Pb2GeCl6 (R-3m); MGGAC; mean electron effective mass 0.81 electron masses
double perovskite Ba2MgMoO6; HSE; volume 13.2 Å³ per atom
cubic Zr4Pt7Ge6 (Im-3m), pressure: 2.5 GPa; PET-OMat-S (machine-learned potential); volume 17.0 Å³ per atom
Sc2TiIn (P4/mmm); GGA-PBEsol; elastic constant C13 73.45 GPa; elastic constant C33 93.24 GPa; elastic constant C44 78.95 GPa; Poisson's ratio (Hill average) 0.285; longitudinal speed of sound in a polycrystal 5.128 km/s; transverse speed of sound in a polycrystal 2.813 km/s
tetragonal Zn2PbSe4 (I-42m); ωB97X; volume 26.9 Å³ per atom
monoclinic Cd2Zr3O8 (C2/m), biaxial ε∥ = +1%, (010) plane; PET-MAD-S 1.6 (machine-learned potential); volume 14.3 Å³ per atom
tetragonal Ba2AsH (P4/nmm); PET-OMat-S (machine-learned potential); elastic constant C11 28.57 GPa; elastic constant C12 50.69 GPa; elastic constant C13 12.59 GPa; elastic constant C33 81.27 GPa; elastic constant C44 11.28 GPa
Ru2CoPt4Cu (P4/mmm), -0.5% biaxial strain in the (001) plane; GGA-PBEsol; net magnetic moment 0.47 μB per atom
hexagonal Na2AgAuTe2 (P-6m2); HSE; elastic constant C33 23.84 GPa; elastic constant C44 5.95 GPa; Poisson's ratio (Hill average) 0.338; longitudinal speed of sound in a polycrystal 2.721 km/s; transverse speed of sound in a polycrystal 1.347 km/s; elastic Debye temperature 150.1 K
rock-salt TiC (Fm-3m); MS-B86bl; formation energy -0.91 eV per atom [experiment: formation enthalpy = -184.1 kJ/mol, or -0.954 eV/atom (298.15 K, oxygen bomb calorimetry)]
rhombohedral Al6N5P (R3); r²SCAN; bulk modulus 176 GPa
orthorhombic ordered Mo2Si0.5Ge0.5 (Pmc21); MACE-MPA-0 (machine-learned potential); formation energy -0.11 eV per atom
RbNbI5Cl (P1); evGW0@r2SCAN; calculated band gap 1.86 eV
rhombohedral Bi3SbSeTe5 (R3m), biaxial ε∥ = +3%, (0001) plane; r2SCAN+D3(BJ); volume 34.1 Å³ per atom
FeRh4ZnCd2 (P4/mmm); r²SCAN (remark: not the ground state); density of states within about 0.2 eV of the Fermi level 0.562 states/eV per atom; spin polarisation near the Fermi level -17.60 %; largest spin moment on one atom 3.526 μB; orbital moment of the most magnetic element 0.072 μB
tetragonal PdAu6Sn (I4/mmm); GGA-PBEsol; elastic constant C33 186.7 GPa; elastic constant C44 49.71 GPa; Poisson's ratio (Hill average) 0.404; longitudinal speed of sound in a polycrystal 3.463 km/s; transverse speed of sound in a polycrystal 1.392 km/s; elastic Debye temperature 181.9 K
orthorhombic Ca2CoCuO4 (Immm), Immm ordering, 100% unlike pairs; BEEF-vdW (remark: doubtful: it includes the strain energy of another functional's geometry); energy relative to the Cmmm order 4.991 meV/atom
orthorhombic Rb2MnBr4 (Fmmm), uniaxial [001] strain of -1%; r²SCAN (remark: doubtful); mean electron effective mass 4.39 electron masses
AlCo2Cu5 (C2/m); PET-OMat-S (machine-learned potential); shear modulus (Hill average) 53.09 GPa; Young's modulus (Hill average) 142.0 GPa; Poisson's ratio (Hill average) 0.337; longitudinal speed of sound in a polycrystal 5.144 km/s; transverse speed of sound in a polycrystal 2.549 km/s; elastic Debye temperature 374.6 K
trigonal Cd2Zn4SeTe5 (P3m1); r²SCAN; calculated band gap 0.80 eV
tetragonal TaV7 (I4/mmm), pressure: 12 GPa; r²SCAN; lattice constant a 4.198 Å; lattice constant c 11.92 Å; density 8.497 g/cm³; mean distance to the nearest neighbour 2.546 Å; shortest distance from Ta to its first shell of neighbours 2.608 Å; longest distance from Ta to its first shell of neighbours 2.608 Å
cubic HfPdMnGa (F-43m); GGA-PBEsol; elastic constant C44 78.59 GPa; Poisson's ratio (Hill average) 0.331; longitudinal speed of sound in a polycrystal 4.844 km/s; transverse speed of sound in a polycrystal 2.432 km/s; elastic Debye temperature 331.9 K
potarite (PdHg) (P4/mmm); GGA-PBEsol; density of states within about 0.2 eV of the Fermi level 0.267 states/eV per atom; mean Fermi velocity 10.03 10⁵ m/s
MgCoIrSn (F-43m), +3% biaxial strain in the (110) plane, other dimensions held; WC; density of states within about 0.2 eV of the Fermi level 0.491 states/eV per atom; mean Fermi velocity 4.059 10⁵ m/s; spin polarisation near the Fermi level 42.82 %; largest spin moment on one atom 0.476 μB
trigonal ordered CdSe0.5Te0.5 (P3m1), biaxial ε∥ = +3%, (11-20) plane; bond-order (force field); volume 31.6 Å³ per atom
CsRbF4 (Cmmm); r²SCAN; volume 20.0 Å³ per atom
triclinic C24H56BiI9N4 (P-1), uniaxial [010] strain of +3%; r2SCAN+SOC; mean electron effective mass 4.03 electron masses
anti-CdCl2-type Cs2O, biaxial ε∥ = +1.5%, (0001) plane; r2SCAN+D3(BJ); volume 33.3 Å³ per atom [experiment: unstrained Cs2O (R-3m): volume = 33.10 Å³/atom (diffraction)]
orthorhombic In2O3 (Cmc21), biaxial ε∥ = +1.5%, (001) plane; HSE; lattice constant a 11.34 Å; lattice constant b 6.339 Å; lattice constant c 5.549 Å; density 4.624 g/cm³; mean distance to the nearest neighbour 2.007 Å; shortest distance from O to its first shell of neighbours 1.975 Å [experiment: unstrained In2O3 (cubic, Ia-3): density = 7.18 g/cm³ (298 K)]
rhombohedral Ba6Ni5O15 (R32), pressure: 6 GPa; PBEsol+DMFT; largest lasting moment of a d shell in the paramagnet 1.919 μB; largest instantaneous moment of a d shell 1.948 μB
monoclinic Hf4Zn2Cd5 (P2/m); GGA-PBEsol; lowest optical phonon at the zone centre (negative if imaginary) 46.85 cm⁻¹
orthorhombic MnAu5 (Pmmn), biaxial ε∥ = +1.2%, (100) plane; GGA-PBEsol; lattice constant a 3.808 Å; lattice constant b 8.872 Å; lattice constant c 5.913 Å; density 17.29 g/cm³; mean distance to the nearest neighbour 2.797 Å; shortest distance from Mn to its first shell of neighbours 2.790 Å